Computed values

rock-salt NbC (Fm-3m) was studied in LDA, where its volume per atom equals 11 Å^3/atom. Measurements on NbC (Fm-3m) find a volume of 11.16 Å³/atom (diffraction).
InGaAl2P4 (R3m) (-2% biaxial strain in the (0001) plane) was studied in GFN1-xTB (tight binding) (remark: without LO-TO splitting), where its top zone-centre optical mode equals 414 cm-1.
In4Te3 (R-3m) was studied in GGA-PBEsol, where its ΔEf equals -0.2 eV per atom. In the lab, In4Te3 (Pnnm) shows a formation enthalpy of -0.3487 eV/atom (powder, 298.15 K, bomb calorimetry of the reaction with Te to InTe).
Within GGA-PBE, In3GaAl2N6 (P3m1) (P3m1 order with 12% unlike pairs) (remark: doubtful: it includes the strain energy of another functional's geometry) is found to have a ΔEf of -0.4 eV per atom.
Bi2Sb2S3Te3 (Cm) was studied in PBE+D3(BJ), where its volume per atom equals 29 Å^3/atom.
Within PBE+U, Cs2Sb2Fe2O7 (P-3m1) is found to have a volume per atom of 22 Å^3/atom.
Within LDA, In3AlP2As2 (Cm) (+4.5% biaxial strain in the (100) plane) is found to have a strain-induced change in total energy of 41.31 meV/atom and an average of the two in-plane principal stresses (tension taken as positive) of 5.534 GPa.
Within MACE-MPA-0 (machine-learned potential), T′-Nd2CuO4 (I4/mmm) (-1% biaxial strain in the (001) plane) is found to have a volume per atom of 14 Å^3/atom. As measured, unstrained Nd2CuO4 (I4/mmm) has a volume of 13.57 Å³/atom (293 K, diffraction).
Within PBE+D3(BJ), WMoS4 (P-6m2) (remark: without LO-TO splitting) is found to have a top zone-centre optical mode of 467 cm-1.
Within LDA, BiVAs2Br2 (Pmm2) is found to have a DOS near EF (about ±0.4 eV) of 0.484 states/eV per atom and a highest spin magnetic moment among all atomic sites of 2.330 μ_B.
Ag3NbSe4 (P-43m) was studied in PBE+D3(BJ)-ATM, where its ΔEf equals -0.3 eV per atom.
Sc2CoFeO6 (R3) was studied in RPBE, where its DOS near EF (about ±0.2 eV) equals 0.438 states/eV per atom, its spin polarization P close to the Fermi level equals 88.95 % and its highest spin magnetic moment among all atomic sites equals 3.137 μ_B.